Task: estimate the r2SCAN result for a (11-20)-oriented surface of Mo2 Sc1 Tc2 Ti2 in R-3m.
Answer: work function Φ 4.5 eV

Q: What does r2SCAN give for a (110)-oriented surface of Hf3 O1 Zr1 in Cm?
A: The surface energy is 2.1 J/m2.

Q: What does HSE06 give for LaSc(BO3)2 in R-3?
A: The calculated direct gap E_g^dir is 6.66 eV, the crystal density is 4.24 g/cc and the decomposition energy ΔE_d (compound minus competing phases) is 12 meV/atom.

Task: estimate the r2SCAN result for Mo6ZnGa5C3 in Cmc21.
Answer: crystal density 7.88 g/cc, decomposition energy ΔE_d (compound minus competing phases) 57 meV/atom, cohesive energy per atom 4.93 eV/atom and electronic DOS g(E_F) 0.51 per eV per atom

Q: What does r2SCAN+rVV10 give for caesium telluride in Pnma?
A: The modulus of rigidity (G) is 5 GPa and the Young's modulus (Y) is 12 GPa.

Task: estimate the the study of doping limits (r2SCAN, against HSE06's band edges) result for ordered Mg0.75Zn0.25O in Pm-3m.
Answer: p-type doping limit relative to the valence band maximum -0.24 eV and n-type doping limit below the conduction band minimum 0.81 eV

Q: What does r2SCAN give for a (112)-oriented surface of Al6 Ni5 in Immm (no spin)?
A: The surface energy is 1.9 J/m2.

Q: What does r2SCAN+rVV10 give for As2 Na2 Ti1 in Ibam?
A: The weighted surface energy of the Wulff shape is 0.51 J/m2, the surface area fraction of the dominant form on the equilibrium crystal shape is 36 %, the flatness of the equilibrium crystal shape is 1.37, the degree of elongation of the equilibrium particle shape is 2.13, the Wulff crystal sphericity is 0.83 and the E_form (5 nm NP) is -0.584 eV/atom.

Q: What does r2SCAN+rVV10 give for a (311)-oriented surface of Ag2 Sb1 Tb5 in Fmmm?
A: The work function Φ is 3.0 eV.

Q: What does r2SCAN give for Ca3 Mg3 O12 Te2 in Ia-3d?
A: The incompressibility is 110 GPa.

Q: What does r2SCAN+rVV10 give for Sb1 Se6 Sn2 in P-31m?
A: The modulus of rigidity (G) is 15 GPa and the Young's modulus (Y) is 39 GPa.

Task: estimate the the study of a defect (r2SCAN+rVV10, against HSE06's band edges) result for hydrogen in an interstitial position in As4 Cd1 Mg1 Si2 in I-4.
Answer: ΔH_f of the defect at E_F = E_VBM + E_g/2 in its most favorable growth limit 1.74 eV

Q: What does r2SCAN give for Ca2 K1 Ni2 Os4 P6 in I4/mmm?
A: The ΔH_f is -0.7 eV/atom.

Q: What does r2SCAN give for TlLa3Hf5Se3S10 in C2/m?
A: The volume per atom is 25 Å3/atom.

Experimentally, Ni3V2O8 (Cmce) has an ordered moment of 2.28 μB (single crystal, for Ni, 0.1 K, single-crystal neutron diffraction).
Q: What does r2SCAN+U give for nickel orthovanadate in R-3m?
A: The maximum local magnetic moment is 1.69 Bohr magnetons, the J_s is 0.00 T and the energetic preference for ferromagnetism over the lowest-lying alternative ordering is -2 meV per magnetic atom.

Task: estimate the r2SCAN result for GeAs in C2/m.
Answer: modulus of rigidity (G) 14 GPa and Young's modulus (Y) 34 GPa

Task: estimate the HSE06 result for As2 Ge1 O7 in P21.
Answer: calculated bandgap energy 4.7 eV

Measurements on CdSnAs2 (chalcopyrite, I-42d) find a band gap of 0.26 eV.
Task: estimate the PBEsol result for CdSnAs2 in Pbam (remark: without spin-orbit coupling).
Answer: calculated bandgap energy 0.0 eV

Q: What does r2SCAN give for KNaBaCu4O8 in Pmmn?
A: The crystal density is 4.16 g/cc, the decomposition energy ΔE_d (compound minus competing phases) is 31 meV/atom and the cohesive energy per atom is 4.08 eV/atom.

Q: What does r2SCAN give for the (001) surface of RhIrPt in P4/nmm?
A: The r2SCAN molecular adsorption energy of H2O is -0.32 eV.

Q: What does HSE06 give for Cd5 O1 S4 in I-4m2?
A: The calculated direct gap E_g^dir is 1.72 eV, the calculated band gap with SOC is 1.70 eV, the crystal density is 5.04 g/cc and the decomposition energy ΔE_d (compound minus competing phases) is 40 meV/atom.

Q: What does r2SCAN give for C3 Mo2 Zr1 in P63/mmc?
A: The volume per atom is 11 Å3/atom.

Task: estimate the r2SCAN result for Al1 B6 Gd1 O18 Sr5 Y1 in P1.
Answer: maximum local magnetic moment 6.86 Bohr magnetons, J_s 0.00 T and energetic preference for ferromagnetism over the lowest-lying alternative ordering -17 meV per magnetic atom

In the lab, C1 Mo1 V1 (hexagonal) shows a band gap of 0 eV (a metal, no gap).
Task: estimate the r2SCAN result for C1 Mo1 V1 in P31m.
Answer: calculated bandgap energy 0.0 eV

Q: What does r2SCAN give for a (112)-oriented surface of As4 Be1 Ge2 Zn1 in P-42c?
A: The surface energy is 0.9 J/m2.

Task: estimate the r2SCAN result for Bi2 Cu4 O6 Y3 in P-3m1.
Answer: ΔH_f -2.0 eV/atom

Task: estimate the r2SCAN result for Bi3 Li4 Sb1 Se8 in R-3m.
Answer: crystal density 6.06 g/cc, decomposition energy ΔE_d (compound minus competing phases) 6 meV/atom and cohesive energy per atom 3.03 eV/atom

Experimentally, ScAlO3 (Pnma) has a volume of 9.30 Å³/atom (diffraction).
Task: estimate the PBE0 result for scandium orthoaluminate perovskite in Pnma.
Answer: volume per atom 9 Å3/atom

Task: estimate the r2SCANh result for B1 Ge11 Mn11 O36 Sc1 in P1.
Answer: ΔH_f -2.0 eV/atom

Task: estimate the HSEsol result for Br8 Cl16 Cs7 Na1 Pt4 in Cmm2.
Answer: net magnetization 0.0 μB/atom

Q: What does r2SCAN give for BaNbO3 in P63/mmc?
A: The ΔH_f is -3.1 eV/atom.

Task: estimate the r2SCAN result for Ga3 La3 O12 Y2 in Ia-3d.
Answer: incompressibility 141 GPa